half-Heusler VRuSb was studied in LDA+SOC, where its polycrystalline P-wave velocity equals 5.415 km/s, its v_t (polycrystal) equals 2.397 km/s and its Debye temperature from elastic constants equals 311.0 K.
CdZnO2 (cadmium zinc oxide) (Cm) (Cm ordered phase, 61% dissimilar pairs) was studied in PBEsol, where its mean atomic volume equals 13.9 Å^3/atom.
elpasolite Cs2LiLuCl6 was studied in PBE, where its mean atomic volume equals 29.1 Å^3/atom.
Cu6SbAsS8 (Pm) ((100) biaxial strain, ε = -2.4%) was studied in PBE, where its lattice parameter a equals 6.349 Å, its cell length b equals 7.375 Å, its cell length c equals 6.392 Å, its ρ_calc equals 4.629 g/cc, its ⟨d_NN⟩ equals 2.283 Å and its minimum distance from Cu to its nearest neighbors equals 2.267 Å.
Al3InP4 (aluminum indium phosphide) (P-43m) (uniaxially strained by +0.5% along [001]) was studied in PET-OMAD-S (machine-learned potential), where its ΔE vs. the undeformed cell equals 0.126 meV atom⁻¹ and its uniaxial stress (tension positive) equals 0.358 GPa.
Within LDA, In3PAsSb (Cm) (remark: doubtful: it includes the strain energy of another functional's geometry) is found to have a formation enthalpy of -0.15 eV atom⁻¹.
the Mo-Ru compound MoRu11 (R32) (uniaxially strained by +1% along [1-100]) was studied in revTPSS, where its DOS within ~0.4 eV of E_F equals 0.899 states/eV per atom.
Within r2SCAN, CsTlPtCl3Br3 (R3m) is found to have a B_0 of 13 GPa.
HfSnO4 (R-3m) was studied in r2SCAN (remark: doubtful: it includes the strain energy of another functional's geometry), where its formation enthalpy equals -2.64 eV atom⁻¹.
Within PBE, La2Mn2O3Se2 (I4/mmm) (spins ferromagnetic) is found to have a mean atomic volume of 18.2 Å^3/atom.
Within HSE06+D3(BJ), an isolated sheet of Sb2Se2Te (biaxial strain ε_∥ = +2.25%) (remark: doubtful) is found to have a valence band maximum below the vacuum level of 5.92 eV.
SnSiO4 (P321) was studied in MACE-MPA-0 (machine-learned potential), where its mean atomic volume equals 19.9 Å^3/atom.
Within r2SCAN, HfZrN2 (hafnium zirconium nitride) (P-6m2) ((0001) biaxial strain, ε = -1.5%) is found to have a calculated band-gap energy of 0.00 eV.
Within PBEsol, NiAs-type NiBi is found to have a mean atomic volume of 18.9 Å^3/atom.
the Zr-Cu-Al compound ZrCuAl2 (P4/nmm) was studied in PET-OMat-S (machine-learned potential), where its B_0 equals 97 GPa.
Within PBEsol, SiSn (Cm) (sheared by +4.5% between the [100] and [010] axes) is found to have a ΔE vs. the undeformed cell of 5.236 meV atom⁻¹ and a shear component of the stress tensor of 1.413 GPa.
Within PET-OMat-S (machine-learned potential), hexagonal LiO ((0001) biaxial strain, ε = -1.5%) is found to have a ΔE vs. the undeformed cell of 2.721 meV atom⁻¹ and a direction-averaged in-plane stress σ_ip (positive for tension) of -3.676 GPa.
Within PBE0@PBE, M-YTaO4 is found to have a calculated lowest direct bandgap of 6.750 eV. Experiment gives YTaO4 (C2/c) a band gap of 5.0 eV (transmittance).
Al2PAs (R3m) ((0001) biaxial strain, ε = +0.5%) was studied in GFN1-xTB (tight binding), where its mean atomic volume equals 21.6 Å^3/atom.
Mn4InAlB4 (manganese indium aluminum boride) (Cmmm) was studied in PET-OMat-S (machine-learned potential) (remark: doubtful: it relaxed to a cell whose proportions differ from the given one's by over 8%), where its VRH shear modulus G equals 90.68 GPa, its Hill Young's modulus E_H equals 234.2 GPa, its Hill-averaged Poisson ratio equals 0.291, its polycrystalline P-wave velocity equals 6.719 km/s, its v_t (polycrystal) equals 3.645 km/s and its Debye temperature from elastic constants equals 564.9 K.
cubic BaF2 was studied in PBE, where its mean atomic volume equals 20.6 Å^3/atom. Measurements on it find a volume of 19.86 Å³/atom (diffraction).
Within PBEsol, RbKS3 (Cmc21) (-1.5% uniaxial strain along [001]) (remark: without LO-TO splitting) is found to have a maximum zone-center phonon frequency (no LO-TO splitting) of 455 1/cm.
Within SevenNet-l3i5 (machine-learned potential), the Fe-Ir-Cd-Pb compound FeIrCdPb (P4mm) is found to have a mean atomic volume of 17.9 Å^3/atom.
CdSnGe2O7 (C2) ((001) biaxial strain, ε = -2.4%) was studied in LDA, where its m_h* (harmonic average over directions) equals 2.485 m_e, its ΔE vs. the undeformed cell equals 6.984 meV atom⁻¹ and its direction-averaged in-plane stress σ_ip (positive for tension) equals -3.816 GPa.
the Au-Ni-Ag-Sn compound AuNi3Ag2Sn2 (Pmm2) was studied in SevenNet-l3i5 (machine-learned potential), where its mean atomic volume equals 16.0 Å^3/atom.
AlB3N4 (P-6m2) (under an applied pressure of 1.5 GPa) was studied in r2SCAN+D4, where its calculated band-gap energy equals 2.82 eV.
Within LDA, ZrSSe (R3m) (remark: doubtful) is found to have a DOS within ~0.2 eV of E_F of 0.217 states/eV per atom.
Within rev-vdW-DF2, ZnSnPAs (Pmm2) (uniaxially strained by -0.5% along [010]) (remark: without LO-TO splitting) is found to have a maximum zone-center phonon frequency (no LO-TO splitting) of 299 1/cm.
Ga3AlAs2P2 (Cm) was studied in r2SCAN, where its lowest zone-center optical phonon frequency (negative if imaginary) equals 70.77 1/cm.
SnPBr (P3m1) (under an applied pressure of 0.5 GPa) was studied in rVV10, where its mean atomic volume equals 27.1 Å^3/atom.
HgIn (R-3m) (+1.2% biaxial strain in the (0001) plane) was studied in r2SCAN (remark: doubtful: the k-mesh, or the interpolation on it, may be too coarse), where its ΔE vs. the undeformed cell equals 0.732 meV atom⁻¹ and its direction-averaged in-plane stress σ_ip (positive for tension) equals 0.341 GPa.
Within PBEsol, stannite Cu2ZnGeSe4 (+3% equibiaxial strain in (001), other strain components zero) is found to have a ΔE vs. the undeformed cell of 16.39 meV atom⁻¹ and a direction-averaged in-plane stress σ_ip (positive for tension) of 3.909 GPa.